Calculated properties

Compound; Symmetry; Method; V/N [Å³ per atom]; lab value
SnWO4; Pnna; r²SCANh; 13.7; volume = 13.65 Å³/atom (diffraction)
Heusler ScPd2Sn; Fm-3m; r²SCAN; 17.5; volume = 17.19 Å³/atom (diffraction)
chalcopyrite AgGaTe2; -; r²SCANh; 30.6; volume = 29.51 Å³/atom (diffraction)
TmAgTe2; P-3m1; r²SCAN+rVV10; 27.6; -
Nd3CuO; Cmcm; r²SCAN; 22.8; -
Hf3Rh4Si4; Immm; r²SCAN; 15.3; -
CaIrSn2; Cmcm; optB86b-vdW; 22.1; -
ScPt5Al2; I4/mmm; r²SCAN; 15.1; -
Ca5CuPb3; P6_3/mcm; GGA-PBEsol; 28.6; -
Cu2ZnIn2S5; Cm; HSE06+D3; 20.4; -
Hf4N3; C2/m; r²SCAN; 13.2; -
L10 CuAu; -; r²SCAN; 14.5; volume = 14.39 Å³/atom (diffraction)
Y3CoO6; Cmc2_1; r²SCAN; 13.2; -
ordered Mg0.5Cd0.5GeAs2; I-4; r²SCAN; 24.9; -
Pt5AlSb; P4/mmm; r²SCAN; 16.7; -
Y2CS; R-3m; r²SCAN+rVV10; 18.9; -